First-principles data

Q: What does N12 give for potassium uranium fluoride (KUF6) [R-3]?
A: The bulk modulus is 10 GPa.

Q: What does DFT (PBEsol) give for Lu2CoGa8 intermetallic [P4/mmm]?
A: The volume is 16.7 Å³/atom.

Q: What does MACE-MPA-0 (machine-learned potential) give for Mn5Ru intermetallic [Amm2]?
A: The lowest optical phonon at the zone centre (negative if imaginary) is 99.42 cm⁻¹.

Q: What does hybrid DFT (HSE06) give for ordered Zr0.5Ti1.5B [P1] (P1 order with 46% unlike pairs)?
A: The density of states within about 0.4 eV of the Fermi level is 0.473 states/eV per atom.

In experiments on unstrained Ta2Co (I4/mcm), the volume is 15.49 Å³/atom (diffraction).
Task: estimate the EAM (force field) result for Ta2Co intermetallic [I4/mcm] (+3% uniaxial strain along [110]).
Answer: volume 15.9 Å³/atom

Task: estimate the AM05 result for SrZrBiSbO8 [Cm].
Answer: mean electron mass 0.31 m_e

Task: estimate the optB88-vdW result for ordered HfSSe0.5Te0.5 [P2_1/m] (remark: doubtful: it includes the strain energy of another functional's geometry).
Answer: energy of formation -1.44 eV/atom

Task: estimate the DFT (PBEsol) result for Fe7Co3PdNi3 intermetallic [P4mm].
Answer: density of states within about 0.4 eV of the Fermi level 0.993 states/eV per atom, spin polarisation near the Fermi level -44.87 % and largest spin moment on one atom 2.771 μB

Q: What does SevenNet-0 (machine-learned potential) give for silver sodium tantalum oxide (AgNaTa2O6) [Amm2] (remark: without LO-TO splitting)?
A: The top optical phonon is 833 cm-1.

Q: What does optB88-vdW give for C8H6Se2 [P2_1/c] (on the lattice of C8H6S2)?
A: The hole mass (harmonic mean over directions) is 3.184 m_e.

Q: What does LAK give for α-ruthenocene (C10H10Ru) (+1.5% shear strain between [100] and [001])?
A: The computed band gap is 3.99 eV.

Task: estimate the PET-OMAD-S (machine-learned potential) result for ordered Hf2Te0.5S0.5 [Amm2].
Answer: volume 20.9 Å³/atom